β-gallium nitride, under 1.5 GPa by DFT-PBE (remark: without LO-TO splitting) => highest zone-center phonon frequency 520 cm-1; vs experimental value: GaN (F-43m) at ambient pressure: highest zone-centre phonon 552 cm⁻¹
monoclinic Ti2Ni2GeSi3 [Pm] by PET-OMat-S (machine-learned potential) (remark: without LO-TO splitting) => highest zone-center phonon frequency 378 cm-1
monoclinic NbPtNi2Si4 [Pm] by PET-OMat-S (machine-learned potential) (remark: without LO-TO splitting) => highest zone-center phonon frequency 408 cm-1
β-HgS [F-43m] by DFT (LDA) (remark: without LO-TO splitting) => highest zone-center phonon frequency 184 cm-1; vs experimental value: HgS (F-43m): highest zone-centre phonon 177 cm⁻¹ (film, optical spectra)
ZnZrO3 [R3c] by SevenNet-0 (machine-learned potential) (remark: without LO-TO splitting) => highest zone-center phonon frequency 698 cm-1
rutile GeO2 [P42/mnm], at 12 GPa by DFT-PBEsol (remark: without LO-TO splitting) => highest zone-center phonon frequency 878 cm-1; vs experimental value: GeO2 (rutile, P42/mnm) at ambient pressure: highest zone-centre phonon 870 cm⁻¹ (B2g Raman)
GaAlN2 [P3m1], -3% biaxial strain in the (0001) plane by PET-MAD-S 1.6 (machine-learned potential) (remark: without LO-TO splitting) => highest zone-center phonon frequency 746 cm-1
tetragonal AlIn [P4/mmm], uniaxial strain ∥ [001]: +3% by PET-OMat-S (machine-learned potential) (remark: doubtful: it relaxed to a cell whose proportions differ from the given one's by over 8%; without LO-TO splitting) => highest zone-center phonon frequency 166 cm-1
orthorhombic Mg3ZnO4 [Cmmm], -1.2% (001) biaxial strain by DFT-PBE (remark: without LO-TO splitting) => highest zone-center phonon frequency 555 cm-1
tetragonal KGaSe2 [I-42d] by DFT-PBEsol (remark: without LO-TO splitting) => highest zone-center phonon frequency 253 cm-1
CaF2 [Fm-3m], -0.75% uniaxial strain along [110] by PET-OMAD-S (machine-learned potential) (remark: without LO-TO splitting) => highest zone-center phonon frequency 320 cm-1; vs experimental value: unstrained CaF2 (fluorite, Fm-3m): highest zone-centre phonon 320 cm⁻¹ (Raman spectroscopy)
hexagonal IrCoGe [P63/mmc] by MACE-MPA-0 (machine-learned potential) (remark: without LO-TO splitting) => highest zone-center phonon frequency 266 cm-1
trigonal GaAlAs2 [P3m1], -2% (0001) biaxial strain by DFT-PBEsol (remark: without LO-TO splitting) => highest zone-center phonon frequency 368 cm-1
rhombohedral InGa2AlS6 [R3] by SevenNet-0 (machine-learned potential) (remark: without LO-TO splitting) => highest zone-center phonon frequency 335 cm-1
hexagonal MoFeSn [P63/mmc] by PET-OMat-S (machine-learned potential) (remark: without LO-TO splitting) => highest zone-center phonon frequency 227 cm-1
orthorhombic nickel monosilicide [Pmmn], +2.4% strain along the [010] axis, no transverse cell relaxation by MACE-MPA-0 (machine-learned potential) (remark: doubtful: it relaxed to a cell whose proportions differ from the given one's by over 8%; without LO-TO splitting) => highest zone-center phonon frequency 341 cm-1; vs experimental value: NiSi (Pnma): highest zone-centre phonon 398 cm⁻¹ (film, Raman scattering at room temperature)